HSE06 run on ordered Ga0.8Al0.2N (space group I-4m2), 4 GPa finished: theoretical lowest direct band-gap energy E_dir = 3.561 eV; vs observed: Ga0.8Al0.2N (alloy, P63mc): optical gap = 3.88 eV (film, n-type, on sapphire, from transmission cut-off near 320 nm, nominal composition, optical transmission)
r²SCAN run on VNiIrPt (space group Pmmm) (remark: doubtful) finished: lowest q = 0 optical phonon frequency ν_opt (minus sign if imaginary) = 99.78 cm⁻¹
SG4 run on Sc5Co4Cu (space group P4/mmm) finished: mean atomic volume = 15.0 A^3/atom
HSE06 run on Sc3Ni2Zn (space group P4/mmm), ε_biax = +1.2% in the (100) plane finished: N(E) within ~0.2 eV of E_F = 0.522 states/eV per atom, strain energy per atom = 1.778 meV/atom, direction-averaged in-plane stress σ_ip (positive for tension) = 1.265 GPa
rSCAN run on TiV2Ir (space group F-43m) (remark: doubtful: it includes the strain energy of another functional's geometry) finished: formation energy per atom = -0.53 eV atom⁻¹
MACE-MPA-0+D3(BJ) (machine-learned potential) run on CN (space group Pnnm) (remark: without LO-TO splitting) finished: top zone-centre optical mode = 1175 cm⁻¹; vs observed: CN (Pbca): highest zone-centre phonon = 2340 cm⁻¹ (20 K, Raman spectroscopy)
HSE06 run on Nb2Ni3Co (space group R-3m), 7.5 GPa finished: mean atomic volume = 12.2 A^3/atom
GGA-PBEsol run on MgHgZn2S4 (space group R3m) finished: second-order elastic constant C13 = 45.66 GPa, second-order elastic constant C33 = 119.6 GPa, second-order elastic constant C44 = 19.99 GPa, polycrystalline Poisson's ratio ν (Hill average) = 0.344, aggregate compressional wave velocity V_P = 4.564 km/s, transverse elastic wave velocity in the polycrystal = 2.225 km/s
optB88-vdW run on WMnFeAl (space group F-43m) finished: formation energy per atom = -0.30 eV atom⁻¹
GGA-PBEsol run on VW3 (space group Immm) finished: lowest q = 0 optical phonon frequency ν_opt (minus sign if imaginary) = 159.1 cm⁻¹, λ_ep = 0.174, electron mean free path (EMFP) at 300 K = 24.55 nm
MACE-MPA-0 (machine-learned potential) run on YAlO2S (space group P4mm) finished: formation energy per atom = -2.88 eV atom⁻¹
HSE06 run on AuNa3 (space group I4/mmm) finished: mean atomic volume = 24.9 A^3/atom
OFR2 run on NaLuS2 (space group R-3m), ε_biax = -1.5% in the (0001) plane finished: mean atomic volume = 20.5 A^3/atom; vs observed: unstrained NaLuS2 (R-3m): volume = 21.69 Å³/atom (300 K, diffraction)
MACE-MPA-0 (machine-learned potential) run on Ag2SiS3 (space group Cmc21) finished: bulk modulus K = 50 GPa
r²SCAN run on Sr2CoAuO (space group P4/mmm) finished: density = 7.221 g/cc, mean NN distance = 2.437 Å, lattice constant a = 5.295 Å, cell parameter along the c axis = 3.668 Å, mean distance between the oxygen site and the 2 closest atoms = 1.834 Å
r²SCAN run on Mg3NCl2I (space group Pm) finished: lowest q = 0 optical phonon frequency ν_opt (minus sign if imaginary) = 63.02 cm⁻¹
HSE12s run on Ag5Sn (space group R32), +3.6% biaxial strain parallel to (10-10), zero out-of-plane strain finished: theoretical band gap = 0.00 eV
HISS run on Pt2CoAl3 (space group P4/mmm), +1.5% uniaxial strain along [110], other dimensions held (remark: without LO-TO splitting) finished: top zone-centre optical mode = 399 cm⁻¹
HSEsol run on BaAg2GaSn (space group Imm2) finished: theoretical band gap = 0.00 eV
HSE06 run on RbAuC2 (space group P4/mmm), -3% uniaxial strain along [001] finished: theoretical band gap = 2.69 eV
GGA-PBEsol run on Nb10CoRh (space group C2/m) finished: mean atomic volume = 16.5 A^3/atom
r²SCAN run on Cs2NaGaI4 (space group P2/m) finished: mean distance between the cesium site and the 6 closest atoms = 3.818 Å
GGA-PBEsol run on AgCu2SbTe4 (space group I-42m) finished: second-order elastic constant C33 = 68.15 GPa, second-order elastic constant C44 = 22.50 GPa, polycrystalline Poisson's ratio ν (Hill average) = 0.359, aggregate compressional wave velocity V_P = 3.486 km/s, transverse elastic wave velocity in the polycrystal = 1.635 km/s, Debye temperature (elastic) = 179.0 K
MACE-MPA-0 (machine-learned potential) run on Ru2CoAl4 (space group R-3m) (remark: without LO-TO splitting) finished: top zone-centre optical mode = 334 cm⁻¹